Simulation summary

Compound & Space group & Case & experiment & Method & Remark & Calculated maximum gap around the Fermi energy [eV] & Calculated HOMO-LUMO gap [eV] \\
\hline
MgZn3O4 & Pmc21 & N substituting for O (site 1 of 4), 12.5% N & Mg0.25Zn0.75O (alloy, wurtzite, P63mc): band gap = 3.8 eV (film, 300 K, optical absorption) & DD-RSH-CAM & doubtful & 0.587 & 0.000 \\
AlGa$_{2}$N$_{3}$ & C222$_{1}$, no. 20 & neutral gallium-site vacancy (site 1 of 2), 48-atom cell & AlGa2N3 (alloy, P63mc): band gap = 4.09 eV (film, photoluminescence peak) & LDA & - & 1.865 & 0.590 \\